C6H10CdN4O8S2 (P21/c): theory against experiment

Volume
- calculated, r2SCAN+rVV10: 10.24 Å³/atom
- lab: 10.65 Å³/atom (298 K, diffraction)